Cd5ZnS3Se3 (P3m1), (0001) biaxial strain, ε = +1% by PBE -> computed band gap 0.71 eV
Co2Al9 (P21/c) by AM05 -> computed band gap 0.00 eV
CdZn3S2Se2 (P3m1), under an applied pressure of 8 GPa by PBE -> computed band gap 0.94 eV
ordered Mg0.5Zn0.5O (P3m1), uniaxial strain ∥ [0001]: -0.8% by LDA -> computed band gap 1.95 eV; vs experimental value: Mg0.5Zn0.5O (alloy): band gap 4.5 eV (film, metastable solid solution)
Ga2Al2SbAs3 (Amm2), uniaxial strain ∥ [010]: +1.5% by HSE06 -> computed band gap 1.13 eV
γ-Ge3N4 (Fd-3m) by HSE06@PBE -> computed band gap 3.35 eV
zinc-blende BP by B3LYP -> computed band gap 2.77 eV; vs experimental value: band gap 2.0 eV (zinc blende)
ordered Ga0.75Al0.25As (P3m1), uniaxial strain ∥ [0001]: +1.2% by PBE0 -> computed band gap 1.96 eV; vs experimental value: Ga0.75Al0.25As (alloy, F-43m): band gap 1.81 eV (film, 300 K, direct, reflectivity)
MgHfO3 (P4mm), on the lattice of MgTiO3 by LDA+U -> computed band gap 2.16 eV
ordered Hf0.5Zr0.5Se2 (P21/m), -3% strain along [100], no Poisson relaxation by HSE06@PBE -> computed band gap 1.42 eV
ordered CdSe0.5S0.5 (P-4m2) by HSE06 -> computed band gap 1.81 eV
GeSb2Te4, two-dimensional (2D) nanosheet by LDA -> computed band gap 0.42 eV
InGa2BN4 (P3m1) by LAK -> computed band gap 1.53 eV
InGaAl2N4 (Pm) by HSE06@PBE -> computed band gap 2.86 eV
Ag2In (Cm), -1.2% biaxial strain in the (001) plane by r2SCAN -> computed band gap 0.00 eV
tausonite (SrTiO3) by HSE03 -> computed band gap 2.92 eV; vs experimental value: band gap 3.2 eV (298 K)
TaCoW2 (F-43m) by r²SCAN+rVV10 (remark: not the ground state) -> computed band gap 0.00 eV
orthorhombic NiSi (Pnma), under an applied pressure of 4.5 GPa by PBE -> computed band gap 0.00 eV; vs experimental value: NiSi (Pnma) at ambient pressure: band gap 0 eV (a metal, no gap)
AuAg9In2 (Cmmm) by r2SCAN -> computed band gap 0.00 eV
alpha-LiAlO2, under an applied pressure of 12 GPa by r²SCAN+D3(BJ) -> computed band gap 8.21 eV
NaInSTe (I212121) by HSE06@PBE -> computed band gap 2.43 eV
Cd7SSe2Te4 (Cm), (001) biaxial strain, ε = +1.6% by PBE -> computed band gap 0.39 eV
TaSeTe (P-6m2) by rev-vdW-DF2 -> computed band gap 0.00 eV
Bi2Se2Te, two-dimensional (2D) nanosheet by HSE06@PBE -> computed band gap 1.59 eV
PtAl7 (Cmmm) by rSCAN -> computed band gap 0.00 eV
LaAgO2 (R-3m) by r²SCAN+D3(BJ) -> computed band gap 3.25 eV
ScGaSe2Te (R3m) by PBE+D3(BJ) (remark: doubtful: the gap is so narrow that the bands may be crossed or inverted) -> computed band gap 0.11 eV
Ge2ScInS5 (P3m1) by r²SCAN+rVV10 -> computed band gap 0.00 eV
ordered In0.25Ga0.75Se (P3m1) by PBEsol+D3(BJ) -> computed band gap 0.46 eV
LiAlAs2O7 (C2) by PBEsol -> computed band gap 3.06 eV
GeS2 (P42/nmc), (001) biaxial strain, ε = -3% by GW (G0W0@PBE) -> computed band gap 2.44 eV; vs experimental value: unstrained GeS2 (amorphous): optical gap 3.07 eV
MoCrO6 (Amm2), (001) biaxial strain, ε = +1.2% by PBE -> computed band gap 1.38 eV